Calculated properties

Calculations on HgZn2Sb3 in P21/c with r2SCAN yield an E_form of -0.01 eV per atom.

Calculations on antiperovskite Mn₃HgN with r2SCAN yield a magnetic moment of 0.73 μB/atom.

Calculations on MnTi₂O₅ in Cmcm with r2SCAN+U yield a volume of 11.8 Å^3/atom.

With r2SCAN+rVV10, we obtain for Pb₃Bi₂Te₆ in P3₁12 an E_form of -0.35 eV per atom.

Calculations on the NaPrSnSe₃ (0 0 1) surface in C2 with r2SCAN+rVV10 yield a γ_surf of 0.46 J m-2.

With r2SCAN, of the electrons alone, at long wavelengths, we obtain for Ca₂ScTaO₆ in P2₁/m a Δn of 0.013 and an index of refraction (n) of 2.075.

As measured, Ti2O3 (R-3c) has a volume of 10.53 Å³/atom (diffraction). With r2SCAN+U, we obtain for Th2S3-type Ti₂O₃ a volume of 9.2 Å^3/atom.

With r2SCAN, we obtain for Sr₄NiIn in P-1 a volume of 36.3 Å^3/atom.

With r2SCAN linear response, Monte Carlo, we obtain for Fe₈Co₇Ni in Pm-3m (transition: Curie) a Curie temperature from linear response of 2275 K.

With the Boltzmann equation for a metal (on r2SCAN's electron-phonon coupling, with PBEsol's spin-orbit correction), we obtain for HfAs in R3m (spin-orbit: if heavy) an intrinsic (phonon-limited) resistivity ρe-ph at T = 300 K (r²SCAN plus SOC correction, if any) of 53.90 uOhm cm, a lowest principal value of ρe-ph at 300 K from r2SCAN with any correction for spin-orbit interaction of 48.94 uOhm cm, a r2SCAN electrical resistivity anisotropy ratio (max/min, including any SOC correction) of 1.38, a conduction-electron mean free path at 300 K calculated with r2SCAN plus any correction for spin-orbit interaction of 14.7 nm, a Drude relaxation time at 300 K of 37.6 fs and a ρ(300 K) for 8 nm × 8 nm wire (r2SCAN, SOC-corrected where applicable) of 125.1 uOhm cm.

With r2SCAN, we obtain for Sr2PbTiO6 in P21/c a calculated band gap of 2.30 eV.

Calculations on Zn₂GaAs₅ in I-42m (spin-unpolarized) with r2SCAN yield an E_form of -0.21 eV per atom.

Calculations on CsSnSb in P3m1 with r2SCAN yield an E_form of -0.44 eV per atom.

With r2SCAN, we obtain for Sn₃W₂O₉ in P2₁/c a shear modulus μ of 10 GPa and a Young's modulus of 25 GPa.

With r2SCAN, we obtain for La₃MnON₄ in I4/mcm a bulk modulus B0 of 147 GPa.

Calculations on Sn₂GeOsS₄ in P1 with HSE06 yield a calculated direct gap Eg^dir of 2.06 eV.